Simulation summary

Within rev-vdW-DF2, S4Se2TaW2 [P3m1] (+1.5% biaxial strain in the (0001) plane) is found to have a mean atomic volume of 20.3 Å³/atom.

Within MACE-MPA-0 (machine-learned potential), Ge5Nb3Sn [C2] is found to have a mean atomic volume of 17.0 Å³/atom.

C9H5N [P-1] (at 2 GPa) was studied in PET-MAD-S 1.6+D3(BJ) (machine-learned potential), where its mean atomic volume equals 9.6 Å³/atom. Measurements on C9H5N (P-1) at ambient pressure find a volume of 11.28 Å³/atom (120 K, diffraction).

Within GGA-PBEsol, RuTi3Zn2 [I4/mmm] (I4/mmm order with 56% unlike pairs) is found to have a mean atomic volume of 14.6 Å³/atom.

Within GGA-PBEsol, CdHg3Te7Zn3 [R3m] is found to have a mean atomic volume of 31.6 Å³/atom.

AsSeU [I4/mmm] was studied in SevenNet-l3i5 (machine-learned potential), where its mean atomic volume equals 22.0 Å³/atom. As measured, AsSeU (P4/nmm) has a volume of 22.11 Å³/atom (diffraction).

Co4NiPt2Rh [P4/mmm] was studied in MACE-MPA-0 (machine-learned potential), where its mean atomic volume equals 12.8 Å³/atom.

GaMg2Pt2 [Immm] was studied in GGA-PBEsol, where its mean atomic volume equals 17.2 Å³/atom.

n = 3 Ruddlesden–Popper O10Sr4Ti3 was studied in PET-MAD-S 1.6+D3(BJ) (machine-learned potential), where its mean atomic volume equals 12.5 Å³/atom.

Mg2C3 [C2/m] was studied in BLYP, where its mean atomic volume equals 11.3 Å³/atom.

CoGeMn2 [P4/mmm] was studied in rVV10, where its mean atomic volume equals 12.2 Å³/atom.

Ba2CdO3 [Pnma] was studied in GGA-PBEsol, where its mean atomic volume equals 17.7 Å³/atom.

Within GGA-PBEsol, MgZnTe2 [Pm] is found to have a mean atomic volume of 30.6 Å³/atom.

Within Stillinger-Weber (force field), Hg8SeTe7 [Pmm2] (+2.4% biaxial strain in the (001) plane) is found to have a mean atomic volume of 33.5 Å³/atom.

Within CHGNet 0.3.0 (machine-learned potential), AlB2-type B2Cr is found to have a mean atomic volume of 7.5 Å³/atom. When it is measured, the volume is 7.82 Å³/atom (diffraction).

GaBAs2 [Cm] was studied in r2SCAN meta-GGA, where its mean atomic volume equals 18.0 Å³/atom.